DFT results

GaRbS2 (#15) | DFT (PBE) | volume per atom 30.6 Å^3/atom
AgCs3Cl4 (#221) | DFT (PBEsol) | volume per atom 36.2 Å^3/atom
β-FeB | PET-OMat-S (machine-learned potential) | volume per atom 8.0 Å^3/atom; vs lab value: volume = 8.23 Å³/atom (300 K, diffraction)
Cd2Hg2ZnTe5 (R3m) | Stillinger-Weber (force field) | volume per atom 32.6 Å^3/atom
Bi2Sb2STe5 (P1) | SevenNet-l3i5+D3(BJ) (machine-learned potential) | volume per atom 31.3 Å^3/atom
fergusonite YNbO4 (C2/c) | DFT (r2SCAN) | volume per atom 12.3 Å^3/atom; vs lab value: volume = 12.22 Å³/atom (diffraction)
CSi2 (#74) | non-SCC DFTB (tight binding) (remark: doubtful: it relaxed to a cell whose proportions differ from the given one's by over 8%) | volume per atom 15.4 Å^3/atom
AgLi3 (#225) | AM05 | volume per atom 16.3 Å^3/atom